Calculated properties

We ran PBE on KHg2 [Imma, No. 74] (-1.2% [100] uniaxial strain) and found that its longest distance from Hg to its first shell of neighbours is 3.233 Å and its mean transverse strain is 0.485 %.
We ran r2SCAN on Ti3Ru2Al3 [Pmm2] and found that its density of states within about 0.2 eV of the Fermi level is 0.606 states/eV per atom, its spin polarisation near the Fermi level is 2.20 % and its largest spin moment on one atom is 0.806 μB.
We ran r2SCAN on Zr2TiPdSi4 [Pm, No. 6] (+1.2% (010) biaxial strain) and found that its longest distance from Zr to its first shell of neighbours is 3.008 Å and its strain normal to the (010) plane is -0.950 %.
When CsScFeF6 [Imma] is calculated with PBE+U, the energy of formation is -3.50 eV per atom.
When a freestanding sheet of WReO6 (biaxially strained in plane by -0.5%) is calculated with PBEsol, the density of states within about 0.2 eV of the Fermi level is 0.233 states/eV per atom, the energy relative to the unstrained cell is 1.071 meV/atom and the mean in-plane stress, positive in tension is -1.739 N/m.
We ran PBE on ordered Zr0.5Ti0.5Si2 [Pmmn, No. 59] (+2% (010) biaxial strain) and found that its volume is 16.1 Å³ per atom.
When PbSn [R-3m] is calculated with PBE, the volume is 30.0 Å³ per atom.
We ran PBE on Sr3SSe2 [P-6m2, No. 187] and found that its volume is 30.3 Å³ per atom.
We ran HSE06 on Pb2HfTiO6 [R3m, No. 160] and found that its calculated band gap is 4.02 eV.
When Mg3Cd2ZnSe6 [P1, No. 1] (ordered, space group P1, 60% unlike pairs) is calculated with LDA, the hole mass (harmonic mean over directions) is 0.360 m_e.
We ran r2SCAN on Tl2BiAsSnS6 [P3] and found that its energy of formation is -0.41 eV per atom.
We ran rSCAN on Y2Ga3AlN6 [P3m1] (on the lattice of Sc2Ga3AlN6) and found that its calculated smallest direct gap is 1.627 eV.
When hcp Re [P63/mmc] (+1.6% uniaxial strain along [1-100]) is calculated with PBEsol, the volume is 14.7 Å³ per atom. In experiments on unstrained Re (P63/mmc), the volume is 14.71 Å³/atom (diffraction).
We ran PBEsol on Ag2SiO3 (silver metasilicate) [Cmcm, No. 63] (remark: doubtful) and found that its static permittivity is 10.3.
We ran rigid-ion Morse (force field) on ordered Ge0.5Si0.5O2 [P321, No. 150] (+1% (0001) biaxial strain) and found that its volume is 18.5 Å³ per atom.
When Sc2Ge2S5 [P-3m1, No. 164] is calculated with LDA (VWN), the hole mass (harmonic mean over directions) is 0.631 m_e.
When ZrSnS3Se [P3m1, No. 156] (at 6 gigapascals) is calculated with PBE+D3(BJ), the volume is 20.4 Å³ per atom.
We ran rSCAN on ordered Sn0.5Si0.5Se2 [Cmmm, No. 65] and found that its density of states within about 0.2 eV of the Fermi level is 0.227 states/eV per atom.
We ran PBE on CoFe2O4 (cobalt ferrite) [Fd-3m, No. 227] (+0.5% (001) biaxial strain) and found that its density of states within about 0.4 eV of the Fermi level is 0.721 states/eV per atom, its spin polarisation near the Fermi level is -94.14 % and its largest spin moment on one atom is 2.188 μB.
When α-cobalt is calculated with PBEsol, the density of states within about 0.2 eV of the Fermi level is 0.830 states/eV per atom, the mean Fermi velocity is 3.776 10⁵ m/s, the spin polarisation near the Fermi level is -63.53 % and the largest spin moment on one atom is 1.696 μB. As measured, it has an ordered moment of 1.71 μB (powder, for Co).
We ran PBEsol on CuHg3S4 [Pmm2] (-1% biaxial strain in the (010) plane) and found that its longest distance from S to its first shell of neighbours is 2.554 Å and its strain normal to the (010) plane is 1.022 %.
When InGaSeTe [R3m, No. 160] is calculated with LDA, the volume is 28.7 Å³ per atom.
When Fe5Ni [R-3m, No. 166] (+0.8% (11-20) biaxial strain) is calculated with PBE (remark: doubtful: the average over energy may be far from the value at the Fermi level itself, and can even change the other way), the density of states within about 0.2 eV of the Fermi level is 0.942 states/eV per atom and the spin polarisation near the Fermi level is -52.36 %.
We ran r2SCAN on LaBO3 (lanthanum borate) [Pnma, No. 62] (at 6 gigapascals) (remark: without LO-TO splitting) and found that its top optical phonon is 1402 cm⁻¹.